Simulation summary

LDA gives ZrSe2 (No. 29) a mean atomic volume of 22 Å³/atom. PBEsol gives W2IrPt (No. 25) (+2% uniaxial deformation along [010]) a mean atomic volume of 15 Å³/atom. LDA gives Y3Al5N8 (Cmm2) a calculated VBM–CBM gap of 1.0 eV. PW91 predicts that ScGaN2 (R-3m) has a heat of formation of -1.2 eV atom⁻¹. PBE+D3(BJ) gives 2H-WSe2 (No. 194) (biaxially strained by -0.5% in the (0001) plane) a reciprocal of the direction-averaged inverse hole effective mass of 0.854 mₑ, an elastic strain energy of 0.775 meV atom⁻¹ and an average in-plane stress (tensile positive) of -1.189 GPa. Experiment gives WSe2 (1H monolayer, P63/mmc) a hole mass of 0.4 m_e (monolayer, doped, scanning SET compressibility). RPBE gives MnFePt2 (No. 119) (remark: not the ground state; doubtful: it includes the strain energy of another functional's geometry) a heat of formation of -0.2 eV atom⁻¹. PBE gives CuAlSiSe4 (No. 82) (+3% (001) biaxial strain, out-of-plane dimension fixed) an elastic strain energy of 10.92 meV atom⁻¹ and an average in-plane stress (tensile positive) of 2.304 GPa. LDA gives Cs2Ge2Cl3Br3 (No. 8) a Hill shear modulus of 14.75 GPa and a Young's modulus E in the Hill approximation of 36.75 GPa. r2SCAN gives Li2GeS3 (Cc) a heat of formation of -1.0 eV atom⁻¹. PBEsol gives Y2MnFeO6 (No. 187) (pressure: 4 GPa) (remark: not the ground state) a cell length a of 3.538 Å, a lattice parameter c of 11.04 Å, a density of 5.337 g/cm^3, an average nearest-neighbor distance ⟨d_NN⟩ of 1.956 Å, a shortest Fe–neighbor distance in the first coordination shell of 1.831 Å and a maximum distance from Fe to its first-shell neighbors of 2.043 Å. PBE gives Cu3TeS3Cl (No. 160) (biaxially strained by +1% in the (11-20) plane) an average electron effective mass of 0.39 mₑ. GW (G0W0@LDA) predicts that ZrSSe (No. 156) has a calculated smallest direct gap of 1.878 eV. r2SCAN+D3(BJ) gives MgCdZnO3 (No. 8) (remark: doubtful: it includes the strain energy of another functional's geometry) a heat of formation of -1.9 eV atom⁻¹. SevenNet-l3i5+D3(BJ) (machine-learned potential) gives PbSc2ZrO6 (No. 155) (remark: without LO-TO splitting) a highest optical phonon frequency at Γ of 693 1/cm. PBE+D3(BJ) gives Al4TeSeS2 (No. 156) (biaxially strained by +0.5% in the (0001) plane) an ε_zz (z normal to the (0001) plane) of -0.282 %. r2SCAN gives Ta2ReMoP4 (No. 25) a mean atomic volume of 15 Å³/atom. PBEsol+SOC predicts that L12 YIn3 has a calculated VBM–CBM gap of 0.0 eV. Experiment gives it a band gap of 0 eV (L1_2, a metal, no gap). PBEsol predicts that Sn2SiGeO8 (No. 47) has a reciprocal of the direction-averaged inverse hole effective mass of 1.685 mₑ. PET-MAD-S 1.6 (machine-learned potential) gives Sc3RuC4 (No. 71) a mean atomic volume of 12 Å³/atom. Experimentally, Sc3RuC4 (Immm) has a volume of 11.51 Å³/atom (293 K, diffraction). AM05 predicts that K2MgH4 (No. 139) has an ε_s of 8. r2SCAN predicts that HGaO2 (Pnnm) has a heat of formation of -1.7 eV atom⁻¹. When HGaO2 (Pnma) is measured, the formation enthalpy is -705.1 kJ/mol, or -1.827 eV/atom (powder, from solubility measurements and heat-capacity entropy). rev-vdW-DF2 predicts that ZnSn2GeO4 (Cm) (at 2 GPa) has a mean atomic volume of 15 Å³/atom. PBEsol gives Pb3STe2 (I4/mmm) (-1.2% uniaxial strain along [001]) an elastic strain energy of 1.901 meV atom⁻¹ and a uniaxial stress (tension positive) of -1.650 GPa. LDA+U predicts that CoZnCr4O8 (No. 216) has a highest spin moment of any atom of 2.934 μ_B. PBE+U predicts that HgFeBO4 (No. 37) has a magnetic moment per atom of 0.0 μ_B/atom. rev-vdW-DF2 gives GeF2 (No. 19) (-4.5% (100) biaxial strain, out-of-plane dimension fixed) an average nearest-neighbor distance ⟨d_NN⟩ of 1.923 Å, a shortest F–neighbor distance in the first coordination shell of 1.919 Å and a maximum distance from F to its first-shell neighbors of 1.930 Å. PBE predicts that AgGaCl4 (No. 12) has a calculated VBM–CBM gap of 1.9 eV. PBEsol gives FeCoSn2 (No. 191) (biaxially strained by +3.6% in the (0001) plane) a magnetic moment per atom of 0.5 μ_B/atom. PBEsol gives KVSe2 (No. 15) an average V-site bond length (4 nearest neighbors) of 2.349 Å. PBE gives SbNb2AsO10 (No. 6) (biaxially strained by +1.2% in the (001) plane) a mean atomic volume of 14 Å³/atom. PBE predicts that CdZnSeTe (No. 25) (remark: without LO-TO splitting) has a highest optical phonon frequency at Γ of 173 1/cm. PBE predicts that Pb3S2Te (Cmmm) (remark: doubtful: it includes the strain energy of another functional's geometry) has a ΔE vs. I4/mmm order of 5.928 meV atom⁻¹.